First-principles data

When Nb3 Ru1 (Fm-3m, cubic) is calculated with HISS, the calculated E_g is 0.00 eV.
When As3 B4 Ga2 Sb3 (P3m1, trigonal) is calculated with r2SCAN meta-GGA, the wavenumber of the lowest-lying optical phonon at the Brillouin zone centre (negative if imaginary) is 50.51 cm⁻¹, the directionally averaged lattice thermal conductivity κ_L at 300 K is 45.30 W/m-K, the κ_lat ⊥ c at 300 K is 55.74 W/m-K and the isotopically pure lattice thermal conductivity κ_pure at 300 K, averaged over x, y and z is 48.30 W/m-K.
We ran r2SCAN meta-GGA on Au1 Ba1 Sn3 (I4mm, tetragonal) and found that its wavenumber of the lowest-lying optical phonon at the Brillouin zone centre (negative if imaginary) is 49.70 cm⁻¹.
When Au1 Cu1 F6 (R-3, rhombohedral) is calculated with r2SCAN meta-GGA, the cell volume per atom is 14.0 Å^3/atom.
We ran r2SCAN meta-GGA on In2Al3P4Sb (R3m) and found that its direction-averaged hole mass m_h (harmonic mean) is 0.288 m_0.
When Cu1 Sn4 (Ccce, orthorhombic) (+2% axial strain along [010] at fixed cross-section) is calculated with PET-MAD-S 1.6 (machine-learned potential) (remark: doubtful), the wavenumber of the lowest-lying optical phonon at the Brillouin zone centre (negative if imaginary) is 29.98 cm⁻¹.
When Bi1 S4 Sb3 Te2 (Cm, monoclinic) is calculated with r²SCAN+D3(BJ), the heat of formation is -0.31 eV atom⁻¹.
When Ca2SSe (R-3m) (-1.5% biaxial strain in the (0001) plane) is calculated with WC, the strain energy E_s is 3.966 meV/atom and the average in-plane stress (σ_xx + σ_yy)/2 (tensile > 0) is -1.667 GPa.
When Ta1 W5 (Cmmm, orthorhombic) (at 1.5 GPa) is calculated with HSE06 hybrid DFT, the calculated E_g is 0.00 eV.
When Ag1 Pd1 Y2 (P4/mmm, tetragonal) is calculated with r2SCAN meta-GGA, the cell volume per atom is 22.6 Å^3/atom.
When Ca1 N2 Zr1 (R-3m, rhombohedral) is calculated with r²SCAN+rVV10, the cell volume per atom is 13.2 Å^3/atom.
When Br2 S2 Zr1 (C2/m, monoclinic) (biaxially strained by +2% in the (001) plane, cell otherwise fixed) is calculated with rVV10, the wavenumber of the lowest-lying optical phonon at the Brillouin zone centre (negative if imaginary) is 56.24 cm⁻¹.
When Al6 As2 P1 Sb3 (P3m1, trigonal) is calculated with DFT (PBEsol), the cell volume per atom is 25.5 Å^3/atom.
We ran HSE06 hybrid DFT on Au2 Cd1 S3 Si1 Te1 (Cm, monoclinic) and found that its ⟨d_NN⟩ (Au site, 4-fold coordination) is 2.717 Å.
When Au1 La1 S2 (Pmma, orthorhombic) is calculated with HISS, the calculated smallest direct gap is 1.523 eV, the direction-averaged hole mass m_h (harmonic mean) is 0.463 m_0, the shear modulus (VRH average) is 26.46 GPa, the aggregate Young's modulus Y (VRH) is 68.21 GPa, the Poisson's ratio from the Hill-averaged bulk and shear moduli is 0.289 and the polycrystalline longitudinal sound velocity is 3.692 km s⁻¹.
We ran MS-PBEl on L12 Mn3Ge (Pm-3m, cubic) (remark: doubtful) and found that its cell volume per atom is 12.4 Å^3/atom.
We ran rMS-RPBEl on Co1 F6 Tl1 (R-3, rhombohedral) and found that its electronic density of states near the Fermi level (within about 0.2 eV) is 0.571 states/eV per atom, its spin polarization near the Fermi level is -99.76 % and its maximum site-projected spin moment is 3.164 μB.
When chalcopyrite AgGaSe2 (+2.4% uniaxial deformation along [110]) is calculated with PET-OMAD-S+D3(BJ) (machine-learned potential), the strain energy E_s is 2.085 meV/atom and the uniaxial stress (+ tensile, − compressive) is 1.091 GPa.
We ran r2SCAN meta-GGA on Al1 Cu1 Pt1 (Imm2, orthorhombic) and found that its heat of formation is -0.64 eV atom⁻¹.
When Al3 N2 P1 (Imm2, orthorhombic) is calculated with DFT-LDA, the heat of formation is -1.27 eV atom⁻¹.
When cubic antiperovskite K3OI is calculated with HSE06 hybrid DFT, the length of lattice vector a is 5.323 Å, the crystallographic density D_x is 2.864 g/cm^3, the mean nearest-neighbour (NN) spacing is 2.882 Å and the mean bond length at the K site for 2-fold coordination is 2.662 Å. When it is measured, a = 5.283 Å (diffraction structure determination).
When Ta3 V1 W2 (P4/mmm, tetragonal) is calculated with DFT-LDA, the electronic density of states near the Fermi level (within about 0.2 eV) is 1.071 states/eV per atom.
We ran r2SCAN meta-GGA on As2 In1 Zn1 (P2/m, monoclinic) (at the lattice parameters of InAuAs2) and found that its mean nearest-neighbour (NN) spacing is 2.602 Å and its ⟨d_NN⟩ (Zn site, 6-fold coordination) is 2.726 Å.
When Ga2 Te4 Zn1 (P-42m, tetragonal) is calculated with MACE-MPA-0 (machine-learned potential) (remark: without LO-TO splitting), the highest-frequency Γ mode without LO–TO splitting is 202 cm⁻¹.
We ran DFT (PBEsol) on In1 Pt6 Ti1 (P4/mmm, tetragonal) and found that its B_0 is 243 GPa.
When Mo5 Nb2 Ta1 (I4/mmm, tetragonal) is calculated with PET-OMat-S (machine-learned potential), the B_0 is 224 GPa.
When MgZr2Ti (P4/mmm) is calculated with MACE-MPA-0 (machine-learned potential), the C44 is 63.67 GPa, the Poisson's ratio from the Hill-averaged bulk and shear moduli is 0.302, the polycrystalline longitudinal sound velocity is 4.988 km s⁻¹, the aggregate shear-wave velocity V_S is 2.658 km s⁻¹ and the Debye characteristic temperature from elastic data is 317.9 K.
When Hg1 Se6 Zn5 (C222, orthorhombic) is calculated with DFT (PBEsol), the wavenumber of the lowest-lying optical phonon at the Brillouin zone centre (negative if imaginary) is 37.52 cm⁻¹.
We ran DFT (PBEsol) on BaSrCa2Sb2O (I4mm) and found that its C13 is 23.46 GPa, its C33 is 68.47 GPa, its C44 is 22.93 GPa, its Poisson's ratio from the Hill-averaged bulk and shear moduli is 0.231, its polycrystalline longitudinal sound velocity is 4.206 km s⁻¹ and its aggregate shear-wave velocity V_S is 2.488 km s⁻¹.
When Sr5SSe4 (I4/mmm) (at 2 GPa) is calculated with r2SCAN meta-GGA, the cell volume per atom is 29.0 Å^3/atom.
When As2 B4 P1 Sb1 (Pmm2, orthorhombic) is calculated with GFN1-xTB (tight binding), the shear modulus (VRH average) is 116.9 GPa, the aggregate Young's modulus Y (VRH) is 278.2 GPa, the Poisson's ratio from the Hill-averaged bulk and shear moduli is 0.190, the Vickers hardness (empirical model) is 17.65 GPa, the polycrystalline longitudinal sound velocity is 7.582 km s⁻¹ and the aggregate shear-wave velocity V_S is 4.690 km s⁻¹.
When Mg3 N4 Sn1 Sr1 (Cm, monoclinic) (+0.75% (001) biaxial strain) is calculated with DFT (PBEsol) (remark: without LO-TO splitting), the highest-frequency Γ mode without LO–TO splitting is 698 cm⁻¹.